zinc-blende SiGe (F-43m), (110) surface, 4.0 Å film, hydrogen-capped
functional: PBE
E_vac − E_VBM: 5.04 eV

tin monoxide (#31)
functional: rVV10
V/N: 19.7 Å3/atom
experiment: SnO (P4/nmm): volume 17.46 Å³/atom (diffraction)

GeSiO4 (#4)
functional: PBE
cell parameter a: 5.045 Å
b lattice parameter: 8.524 Å
length of lattice vector c: 5.156 Å
density: 2.828 g/cm³
average nearest-neighbor distance: 1.646 Å
β (conventional cell): 119.3 °

BiSbTe3, neutral Te vacancy (next to 2 Bi and 1 Sb) in a sheet, 20-atom supercell
functional: HSE06@PBE
remark: doubtful
E_vac − E_VBM: 4.78 eV

monoclinic lithium zirconate (010), t_film = 9.1 Å
functional: PBE
E_vac − E_VBM: 5.45 eV

CoNiAs2 (#164)
functional: PBEsol
V/N: 13.8 Å3/atom

Mn5Fe3 (#139)
functional: PBEsol
remark: doubtful
cell parameter a: 4.857 Å
length of lattice vector c: 6.883 Å

B2 AlRu (#221)
functional: PBEsol
DOS within ~0.4 eV of EF: 0.755 states/eV per atom

cubic strontium hafnate
functional: PBE
cell parameter a: 4.156 Å
density: 7.265 g/cm³
average nearest-neighbor distance: 2.250 Å
average distance between Hf and its 6 nearest neighbours: 2.078 Å
experiment: a = 4.08 Å (perovskite, cubic perovskite cell); SrHfO3 (orthorhombic perovskite, Pnma): density 7.6 g/cm³

NbSiC2 (P3m1), Ta substituting for Nb (site 2 of 2), 1 in 8
functional: PBE
DOS within ~0.4 eV of EF: 0.284 states/eV per atom

beta-GaAlO3 (C2/m), (100) surface, 11.8 Å film
functional: PBE+D3(BJ)
remark: doubtful: it includes the strain energy of another functional's geometry
surface formation energy: 0.95 J/m2

Al2In2Sb3N (#35)
functional: PBEsol
V/N: 25.4 Å3/atom

InGaSSe (R3m)
functional: PBE+D3(BJ)
remark: without LO-TO splitting
highest-frequency Γ mode without LO–TO splitting: 293 1/cm

fluorite calcium fluoride
functional: PBE
formation energy: -3.93 eV per atom
experiment: formation enthalpy -1219.6 kJ/mol, or -4.2134 eV/atom (fluorite, 298.15 K)

eta-AuSn4 (001) (#68), t_film = 9.8 Å
functional: PBEsol
remark: doubtful: it includes the strain energy of another functional's geometry
surface formation energy: 0.69 J/m2

Ni2GaAs (Pmn21)
functional: PBEsol
cell parameter a: 3.436 Å
b lattice parameter: 5.373 Å
length of lattice vector c: 5.733 Å
density: 8.222 g/cm³
average nearest-neighbor distance: 2.339 Å
separation of the closest pair of atoms: 2.303 Å

R-manganese dioxide (001), t_film = 9.3 Å
functional: PBEsol
remark: not the ground state
largest local spin magnetic moment μ_spin: 2.803 μ_B

HfZrTi2O8 (#44)
functional: LDA
calculated band gap Eg: 2.32 eV

Sn4S5Se3 (#156), ultrathin sheet, 1 monolayer
functional: LDA
calculated lowest direct band-gap energy E_dir: 0.852 eV
experiment: bulk SnS1.25Se0.75 (alloy, P-3m1): optical gap 1.71 eV (300 K, piezoreflectance)

NiPb3P4 (I-42m), (100) surface, 8.9 Å film
functional: PBE
DOS within ~0.2 eV of EF: 0.436 states/eV per atom

α-cristobalite SiO2 (P41212), (001) surface, 8.9 Å film
functional: PBE
electron affinity χ: 4.58 eV
experiment: SiO2 (phase not stated): electron affinity 0.9 eV

Ba2HfTaO6 (#123), O-site Cl (next to 1 Hf and 1 Ta), 1 out of 18
functional: SevenNet-0 (machine-learned potential)
substitution energy: 4.52 eV

YSc3In2P2N4 (C2/m)
functional: PBEsol
density: 5.322 g/cm³
average nearest-neighbor distance: 2.285 Å
cell parameter a: 10.92 Å
b lattice parameter: 5.220 Å
length of lattice vector c: 6.559 Å
β (conventional cell): 107.5 °

LiMgZnMn3O8 (#160)
functional: PBE
DOS within ~0.4 eV of EF: 0.236 states/eV per atom
spin polarization around the Fermi energy: -77.41 %
largest local spin magnetic moment μ_spin: 2.447 μ_B